MS2 gives LaYGa2Si2 in P-3m1 (on the lattice of LaYGa2Al2) a density of states within about 0.2 eV of the Fermi level of 0.304 states/eV per atom. MS0 gives molybdic oxide in P6_3 a volume of 12.4 Å³ per atom. In experiments on MoO3 (Pnma), the volume is 12.69 Å³/atom (diffraction). HSE06 gives indium monobromide in Cmcm a density of 4.776 g/cm³, a mean distance to the nearest neighbour of 2.999 Å, a lattice constant a of 4.607 Å, a lattice constant b of 12.60 Å, a lattice constant c of 4.664 Å and a mean distance from the Br site to its 5 nearest neighbours of 3.253 Å. Experimentally, InBr (Cmcm) has a density of 4.96 g/cm³ (orthorhombic) and a = 4.46, b = 12.39, c = 4.73 Å (diffraction, on the paper's own axes). MACE-MPA-0 (machine-learned potential) gives spinel zinc orthosilicate a lowest optical phonon at the zone centre (negative if imaginary) of 77.90 cm⁻¹. SG4 gives intermetallic NbPt in Pmma a density of states within about 0.2 eV of the Fermi level of 0.831 states/eV per atom and a mean Fermi velocity of 4.122 10⁵ m/s. PET-OMat-S (machine-learned potential) gives lanthanum lutetium cobalt silicide (La3LuCo4Si4) in I4mm an elastic Debye temperature of 331.9 K. HSE06 gives intermetallic IrAgCuGa in F-43m a formation energy of -0.09 eV per atom. r2SCAN gives intermetallic Ti3Ag in Pm-3n (-3% biaxial strain in the (001) plane) a volume of 16.1 Å³ per atom. As measured, unstrained Ti3Ag (P4/mmm) has a volume of 17.31 Å³/atom (diffraction). PBEsol gives stannite Cu2ZnSiTe4 in I-42m (+2.4% biaxial strain in the (100) plane) a lowest optical phonon at the zone centre (negative if imaginary) of 54.83 cm⁻¹. MACE-MPA-0 (machine-learned potential) gives NbRu2Pt in C2/m a volume of 15.2 Å³ per atom. PBEsol gives Zr2N2Te in P6_3/mmc (+1% biaxial strain in the (0001) plane) a density of states within about 0.2 eV of the Fermi level of 0.116 states/eV per atom, an energy relative to the unstrained cell of 2.981 meV/atom and a mean in-plane stress, positive in tension of 2.857 GPa. PBEsol predicts that Li2CdTiO4 in I-4 has a mean electronic relative permittivity of 3.810, a long-wavelength refractive index (mean over directions) of 1.952 and a birefringence (extraordinary less ordinary index) of 0.079. r2SCAN gives hafnium tantalum nitride (Hf2TaN2) in R-3m a formation energy of -1.25 eV per atom. r²SCAN+SOC predicts that ordered Sc0.6In0.2Ga0.2N in Imm2 has a volume of 11.3 Å³ per atom. LDA predicts that intermetallic Mg3YZn4 in P4/mmm has a density of states within about 0.2 eV of the Fermi level of 0.433 states/eV per atom. r²SCAN+D3(BJ) predicts that CsBiSeTe in R3m has a theoretical band gap of 1.45 eV. PBEsol predicts that rutile magnesium difluoride (+4.5% shear strain between [001] and [110]) has an energy relative to the unstrained cell of 3.667 meV/atom and a shear stress of 2.389 GPa. GFN1-xTB (tight binding) predicts that ordered In0.25Ga0.75As in Amm2 has a volume of 24.3 Å³ per atom. mBEEF predicts that dicalcium cuprate in Immm (+0.5% uniaxial strain along [001]) has a density of states within about 0.2 eV of the Fermi level of 0.116 states/eV per atom. PBEsol predicts that intermetallic Ti3Ru2Cu in P4/mmm has a lowest optical phonon at the zone centre (negative if imaginary) of 104.1 cm⁻¹. MACE-MPA-0+D3(BJ) (machine-learned potential) predicts that ScSeF in C2/m (+2.25% biaxial strain in the (001) plane, other dimensions held) has a lowest optical phonon at the zone centre (negative if imaginary) of 83.74 cm⁻¹. PET-MAD-S 1.6 (machine-learned potential) predicts that Y4AsSbBi2 in P2/m has a bulk modulus of 56 GPa. MACE-MPA-0 (machine-learned potential) gives lanthanum gallium aluminum antimonide (LaGa2AlSb4) in C2/m (on the lattice of InGa2AlSb4) a lowest optical phonon at the zone centre (negative if imaginary) of 34.31 cm⁻¹. PET-OMAD-S (machine-learned potential) predicts that intermetallic Au2AgIn2Sn in P-4m2 (-2.25% biaxial strain in the (001) plane) has a lowest optical phonon at the zone centre (negative if imaginary) of 37.31 cm⁻¹. BEEF-vdW gives rubidium cerium sulfide (RbCeS2) in R-3m a volume of 30.6 Å³ per atom. In the lab, it shows a volume of 29.77 Å³/atom (293 K, diffraction). HSE06+BSE predicts that rubidium lead iridium hydride (RbPbIrH6) in P3m1 has a binding energy of the lowest direct exciton of 0.589 eV and an energy of the lowest bright exciton of 2.515 eV. PET-OMat-S+D3(BJ) (machine-learned potential) gives cesium bismuth telluride (CsBiTe2) in R3m a lowest optical phonon at the zone centre (negative if imaginary) of 45.48 cm⁻¹, a mean lattice thermal conductivity at 300 K of 1.178 W/(m K), a lattice thermal conductivity across the c axis at 300 K of 1.255 W/(m K), a lattice thermal conductivity along the c axis at 300 K of 1.023 W/(m K) and a mean lattice thermal conductivity at 300 K with a single isotope of each element of 1.182 W/(m K). MACE-MPA-0 (machine-learned potential) gives indium nickel antimonide (InNiSb) in F-43m a longitudinal speed of sound in a polycrystal of 3.742 km/s, a transverse speed of sound in a polycrystal of 1.889 km/s and an elastic Debye temperature of 229.0 K. PBEsol gives ordered In1.5Ga0.5S1.5Se1.5 in R3 (remark: without LO-TO splitting) a highest zone-center phonon frequency of 283 cm⁻¹. PBEsol predicts that NbVW2 in Fm-3m has a density of states within about 0.2 eV of the Fermi level of 0.726 states/eV per atom, a mean Fermi velocity of 6.317 10⁵ m/s, a shear modulus (Hill average) of 77.49 GPa, a Young's modulus (Hill average) of 211.1 GPa, an elastic constant C11 of 399.2 GPa and an elastic constant C12 of 183.1 GPa. PET-OMat-S (machine-learned potential) gives SiGe4C in P3m1 (at 1.5 GPa) a volume of 18.9 Å³ per atom. LDA predicts that ordered Mg0.5Zn0.5TlF3 in Fm-3m has a volume of 13.3 Å³ per atom.